Computed values

HSE06 gives a (100) slab of orthorhombic InGaAl3P5 (space group Imm2) (film thickness 5.9 Å) a calculated smallest valence-to-conduction band gap at the same k-point of 1.257 eV.
PBEsol predicts that Ti3RhCo2Ir6 (space group P2/m) (remark: doubtful: two programs disagree under PBEsol) has a DOS within ~0.4 eV of EF of 0.882 states/eV per atom.
r²SCAN predicts that Fe5Co3NiPd (space group Cm) has a DOS within ~0.4 eV of EF of 0.770 states/eV per atom, a spin polarisation of the electronic states near the Fermi level of -65.55 % and a maximum local spin moment of 3.083 μB.
HSEsol predicts that tetragonal MnAuAg (space group I4mm) has a calculated Eg of 0.0 eV.
HSE06 predicts that cubic Mn3CoSe4 (space group P-43m) (remark: not the ground state; doubtful: it includes the strain energy of another functional's geometry) has an E_form of -0.8 eV/atom.
r²SCAN gives the (001) surface of NbPt2Pd6 (space group C2/m) (5.9 Å film) a DOS within ~0.2 eV of EF of 0.909 states/eV per atom.
r²SCAN predicts that the (10-10) surface of ScNi3Ga2 (space group P63/mmc) (3.5 Å film) has a work function of 4.4 eV.
r²SCAN predicts that a (11-20) slab of trigonal CrCdO6I (space group P312) (film thickness 5.1 Å) (remark: not the ground state) has an electron affinity of 5.2 eV.
HSE06 gives monoclinic Sn4Se4S (space group Cm) (remark: doubtful: it includes the strain energy of another functional's geometry) an E_form of -0.3 eV/atom.
r²SCAN predicts that the (100) surface of ScZr2Co (space group Pnma) (9.2 Å film) has a surface energy γ of 1.8 J m⁻².
HSE06 gives the (010) surface of eta-AuSn4 (space group Ccce) (11.7 Å film) (remark: doubtful: it includes the strain energy of another functional's geometry) a surface energy γ of 0.4 J m⁻².
MACE-MPA-0 (machine-learned potential) gives a neutral B monovacancy (site 3 of 3) in orthorhombic HfFeB4 (space group Cmmm) (24-atom supercell, referenced to the pure elements) a defect formation enthalpy ΔHf of 1.6 eV.
r2SCAN+SOC predicts that a (10-10) slab of hexagonal La3RhAg2In3 (space group P-62m) (film thickness 13.0 Å) (remark: doubtful: it includes the strain energy of another functional's geometry) has a surface energy γ of 0.9 J m⁻².
HSE06 predicts that tetragonal YbPb (space group P4/mmm) (remark: doubtful) has a DOS within ~0.2 eV of EF of 0.322 states/eV per atom and a ⟨vF⟩ of 10.78 10⁵ m/s.
r²SCAN predicts that orthorhombic Cd8O5SeTe2 (space group Pmm2) has a DOS within ~0.4 eV of EF of 0.103 states/eV per atom.
r2SCAN+SOC gives Sb substituting for Mo (11-fold site) in Mo3Al8 (space group C2/m) (1 in 9) a DOS within ~0.4 eV of EF of 0.276 states/eV per atom.
PBEsol gives monoclinic Ta6Nb2CN3 (space group P2/m) a DOS within ~0.4 eV of EF of 0.385 states/eV per atom.
r²SCAN predicts that hexagonal Sc4GaC2Bi (space group P-6m2) has an a of 3.389 Å, a unit-cell parameter c of 14.48 Å, a ρ of 5.560 g cm⁻³, a mean nearest-neighbour (NN) spacing of 2.492 Å and a smallest interatomic separation of 2.257 Å.
PBEsol gives a (001) slab of tetragonal TaRu2 (space group I41/amd) (film thickness 18.0 Å) a work function of 4.9 eV.
HISS gives rhombohedral Hg2Zn5S6Te (space group R3m) a calculated largest gap near EF of 0.585 eV and a calculated HOMO-LUMO gap of 0.585 eV.
HISS+SOC gives a (100) slab of tetragonal ScZrTaO6 (space group P42nm) (film thickness 9.6 Å) a calculated smallest valence-to-conduction band gap at the same k-point of 6.029 eV.
optB86b-vdW gives monoclinic Fe2Ni3 (space group C2/m) a magnetic moment per atom of 1.4 μB per atom. In the lab, Fe0.4Ni0.6 (alloy, Fm-3m) shows a saturation moment per atom of 1.5 μB (magnetisation).
HSE06 gives a (11-20) slab of rhombohedral Cd3HgS2Se2 (space group R3m) (film thickness 6.3 Å) a calculated Eg of 2.2 eV.
HSE06 gives a Sn atom occupying an As lattice site (site 4 of 6) in trigonal InAl4BAs6 (space group P3m1) (substituted fraction x = 1/24) a calculated HOMO-LUMO gap of 0.000 eV.